Computed values

HSEsol predicts that the calcium lead titanium oxide CaPbTi$_2$O$_6$ (Pmm2) has a calculated E$_{gap}$ of 3.87 eV.

r2SCAN gives a sheet of CdI2 (+3% biaxial strain in its plane) a hole effective mass (harmonic mean over directions) of 0.692 mₑ, a strain energy of 10.09 meV/atom and a mean in-plane 2D stress (positive = tensile) of 0.982 N/m.

PBEsol gives RuHfSn2O6 (P4/mmm, No. 123) (at the lattice parameters of Sn2HfZrO6) a mean NN distance of 2.195 Å and an average Ru-site bond length (6 nearest neighbors) of 2.036 Å.

PBEsol gives Sn3SiO8 (R-3) (on the lattice of Sn3GeO8) a lowest Γ-point phonon frequency excluding acoustic modes (imaginary reported as negative) of 78.22 1/cm.

When unstrained LaNi5 (P6/mmm) is measured, the volume is 14.42 Å³/atom (diffraction). PBEsol gives CaCu5-type LaNi5 (P6/mmm) (-0.5% biaxial strain in the (0001) plane) an atomic volume of 13.6 A^3/atom.

r2SCAN+D3(BJ)-ATM predicts that alpha-anhydrous magnesium chloride (R-3m) has a hole effective mass (harmonic mean over directions) of 1.365 mₑ.

r2SCAN gives the tungsten hafnium oxide WHfO$_4$ (Cmmm) (external pressure of 8 GPa) a density of states N(E) averaged over approximately E$_F$ ± 0.2 eV of 0.651 states/eV per atom.

PBEsol gives rock-salt YAs (Fm-3m) (-2.25% uniaxial strain along [001]) a density of states N(E) averaged over approximately E$_F$ ± 0.2 eV of 0.118 states/eV per atom, a strain energy of 8.301 meV/atom and a uniaxial stress (+ tensile, − compressive) of -5.051 GPa.

r2SCAN gives the titanium tantalum silicide TiTaSi$_4$ (F222) a first-shell Si bond distance (max.) of 3.254 Å.

AM05 gives the tantalum nickel silicide TaNiSi (F-43m) a bulk modulus B of 207 GPa.

PBEsol gives YPd$_2$B$_2$C (yttrium palladium borocarbide) (I4/mmm) (fixed YNi$_2$B$_2$C cell) a c-axis resistivity–mean free path product of 9.491 10⁻¹⁶ Ω m².

When Mg0.5Zn0.5O (alloy) is measured, the band gap is 4.5 eV (film, metastable solid solution). HSE06@PBE predicts that MgZnO2 (R3m) (at 12 GPa) has a calculated E$_{gap}$ of 3.63 eV.